Compound	Space group	System	measured	Method	Remark	Result
BaSrHf2O6	Fm-3m	-	-	LDA	-	cell volume per atom 13.5 Å3/atom
NiRu2	P-3m1	-	-	PET-OMat-S (machine-learned potential)	-	c44 109.3 GPa; Poisson's ratio νH in the Hill approximation 0.280; polycrystalline longitudinal sound velocity 6.126 km s⁻¹; polycrystalline transverse sound velocity 3.386 km s⁻¹; Debye temperature (elastic) 477.7 K
ordered GaSn0.75Ge0.25	I-42m	-	-	RPBE	doubtful	D(E) averaged from about 0.2 eV below to about 0.2 eV above EF 0.438 states/eV per atom
ordered V5Sn1.5Si1.5	P-62m	-2.4% biaxial strain in the (10-10) plane	-	r²SCAN	-	D(E) averaged from about 0.4 eV below to about 0.4 eV above EF 0.734 states/eV per atom; mean biaxial stress (tension positive) -7.033 GPa
Sc3Al2GaN6	R3	-	-	PET-OMAD-S (machine-learned potential)	-	cell volume per atom 12.4 Å3/atom
N7Ti4Zr3	C2/m	-	-	r²SCAN	-	enthalpy of formation -1.89 eV per atom
AgLaO2	P-6m2	-1.5% biaxial strain in the (0001) plane	-	GGA-PBEsol	-	cell volume per atom 17.3 Å3/atom
Al3As2Sb	P3m1	+1% biaxial strain in the (0001) plane	-	GGA-PBEsol	-	calculated direct gap Eg,dir 0.284 eV
AlB3N2P2	P3m1	-	-	GFN1-xTB (tight binding)	-	frequency of the lowest Γ-point optical mode (negative values denote imaginary frequencies) 73.35 cm^-1
C2SiTi	P63mc	on the lattice of HfSiC2	-	GGA-PBEsol	-	average electron effective mass 0.46 m_e
ordered Ta0.5Nb0.5N	P-6	-3% biaxial strain in the (0001) plane	-	PET-MAD-S 1.6 (machine-learned potential)	-	strain energy Es 41.71 meV per atom; mean biaxial stress (tension positive) -19.86 GPa
AsGa4P2Sb	Pmm2	-	-	GFN1-xTB (tight binding)	-	shear modulus (VRH average) 31.53 GPa; Young's modulus E in the Hill approximation 81.03 GPa
HfO8Si3	C222	-	-	r²SCAN	-	average electron effective mass 1.92 m_e
Al2NP	R3m	-1.5% uniaxial strain along [0001]	-	PET-OMat-S+D3(BJ) (machine-learned potential)	-	cell volume per atom 14.7 Å3/atom
ordered Mg0.5Zn0.5O	P3m1	-1.5% biaxial strain in the (0001) plane	Mg0.5Zn0.5O (alloy, P63mc): band gap = 4.5 eV (film)	GW (G₀W₀@PBE)	-	calculated direct gap Eg,dir 3.438 eV
ordered WS0.75Se1.25	Cm	Cm order with 45% unlike pairs	-	r2SCAN+rVV10	doubtful: it includes the strain energy of another functional's geometry	enthalpy of formation -0.74 eV per atom